| crystal | symmetry | system | method | remark | result | experimental value |
|---|---|---|---|---|---|---|
| NiPtAl2 | I-4m2 | - | HSE06 | - | E_form -0.9 eV/atom | - |
| Zn2ScSn | P4/mmm | - | WC+SOC | - | DOS near EF (about ±0.2 eV) 0.299 states/eV per atom; mean carrier speed at the Fermi energy 8.105 10⁵ m/s | - |
| calcium iron carbide CaFeC | P4/nmm | - | PBEsol | - | calculated energy band gap 0.0 eV | - |
| TiPdPtIn | F-43m | - | HSE06 | without LO-TO splitting | maximum zone-center phonon frequency (no LO-TO splitting) 191 cm^-1 | - |
| zinc blende indium phosphide | F-43m | ε_biax = -2% in the (110) plane | HSE06 | - | cell volume per atom 25 Å³ per atom | unstrained InP (F-43m): volume = 25.27 Å³/atom (diffraction) |
| Lu2Mn3NiSn4 intermetallic | C222 | - | PBEsol | - | E_form -0.1 eV/atom | - |
| copper aluminum tin selenide CuAlSnSe4 | I-4 | ε_biax = -2% in the (001) plane | PBEsol | - | lowest optical phonon frequency at Γ (imaginary shown as negative) 64.09 cm^-1 | - |
| cadmium titanium oxide Cd6TiO8 | Fm-3m | - | LDA+U | - | Voigt-Reuss-Hill Poisson ratio ν_VRH 0.352; longitudinal sound speed in the polycrystalline material 5.367 km s⁻¹; polycrystalline transverse sound velocity 2.565 km s⁻¹; Debye temperature from elastic wave velocities 366.4 K | - |